DFT results

Crystal, Symmetry, Case, measured, Theory, Result
Co₂SrGeP, "I4mm, No. 107", -, -, DFT-r2SCAN, resistivity ρ at 300 K 27 μΩ cm
Fe₃Ni₂Co, "C2/m, No. 12", -, -, WC, net magnetic moment μ 1.7 μB per atom
Ba₂SeH₂, "I4/mmm, No. 139", -, -, DFT (LDA), formation energy from the elements -1.3 eV per atom
InScN₂, "R3m, No. 160", -, -, DFT-HSE06, calculated smallest valence-to-conduction band gap at the same k-point 2.291 eV
LaLuNb2O8, Cm, "+2% biaxial strain in the (001) plane, other dimensions held", -, PET-MAD-S 1.6 (machine-learned potential), "strain energy Es 9.787 meV/atom; average in-plane normal stress (+ tensile, − compressive) 5.522 GPa"
hcp Ti, -, "biaxial ε∥ = -1.2%, (101̄0) plane", unstrained Ti (P63/mmc): volume 17.64 Å³/atom (diffraction), AM05, volume per atom 16 Å3/atom
AuSbS₂, "P1̄, No. 2", -, -, DFT-r2SCAN, ΘD (elastic) 138.3 K
Ag₅Co, "Cmmm, No. 65", in the unit cell of PtAg₅, -, DFT-PBEsol, net magnetic moment μ 0.3 μB per atom